DFT results

formula  symmetry  measured  method  energy of formation [eV/atom]
ScCaAgTe3  Cmcm  -  r2SCAN+rVV10  -1.2
Sc2Co  I4/mcm  formation enthalpy -0.277 eV per atom (give or take 0.02, by direct synthesis calorimetry)  DFT (r2SCAN)  -0.1
rhombohedral MnFe$_2$GeO$_6$  R3  -  r2SCAN+U  -1.8
NaLiIr2Ga4  P4/mmm  -  DFT-PBE  -0.3
InAl4As5  C2  -  r2SCAN+rVV10  -0.6
orthorhombic PrTi$_3$Bi$_4$  Fmmm  -  DFT (r2SCAN)  -0.5
monoclinic VTcO$_4$  Pc  -  r2SCAN+U  -2.1
hexagonal nickel monoboride  P6$_3$/mmc  NiB (Cmcm): formation enthalpy -46 kJ/mol (quoted from thermochemical reference data)  DFT-PBE  -0.1